Simulation summary

crystal & space group & system & method & remark & result & measured \\
\hline
CoNiB$_{2}$ & Pmc2$_{1}$ & - & r²SCAN & - & incompressibility 299 GPa & - \\
LaYRhCu & - & (110) surface slab, about 10 Å thick & HISS & - & E$_{vac}$ − E$_{F}$ 2.76 eV & - \\
Rb$_{2}$HfF$_{6}$ & P-3m1 & - & PBEsol & - & V/N 17.2 Å³ per atom & volume 17.43 Å³/atom (diffraction) \\
Li$_{4}$CuBr$_{5}$ & Cm & - & r²SCAN & - & unit cell dimension a 7.098 Å; unit cell dimension b 12.29 Å; lattice parameter c 16.92 Å & - \\
YPtAg$_{2}$ & I4/mmm & Mg$_{Ag}$, 1 in 18 & PBEsol & - & DOS within ~0.4 eV of E$_{F}$ 0.304 states/eV per atom & - \\
Ru$_{2}$CoAl$_{3}$ & P-3m1 & (11-20) surface plane, 10.4 Å film & PBEsol & - & DOS within ~0.2 eV of E$_{F}$ 0.849 states/eV per atom; spin polarisation of the electronic states near the Fermi level -28.34 %; highest spin moment of any atom 0.734 μB & - \\
Au7Cu2 & P-62m & (10-10) surface, 20.0 Å film & r²SCAN+D3(BJ) & - & DOS within ~0.2 eV of E$_{F}$ 0.259 states/eV per atom & - \\
HfTaNi$_{6}$ & P-6m2 & - & r²SCAN & - & unit cell dimension a 5.157 Å; lattice parameter c 4.259 Å & - \\
Ag$_{2}$HgBr$_{4}$ & I-42m & Cl$_{Br}$, 1 in 20 & HSE06 & - & unit cell dimension a 6.305 Å; lattice parameter c 12.08 Å; mean distance between the dopant and its 3 nearest neighbours 2.599 Å; per-atom volume change ΔV/V$_{0}$ 0.073 % & - \\
Ta$_{3}$W$_{3}$C$_{2}$N$_{4}$ & P3m1 & vanadium incorporated on the W sublattice (site 2 of 3), 16.7% V & rMGGAC & - & DOS within ~0.4 eV of E$_{F}$ 0.198 states/eV per atom & - \\
VNi$_{2}$Al & P4/mmm & neutral vanadium-on-Ni antisite, 32-atom cell, from the pure elements & LDA & doubtful: it includes the strain energy of another functional's geometry & formation enthalpy 0.75 eV & - \\
InP & P4$_{2}$/mnm & - & HSEsol & - & computed electronic band gap 1.41 eV & InP (phase not stated): band gap 1.35 eV (direct, approximate) \\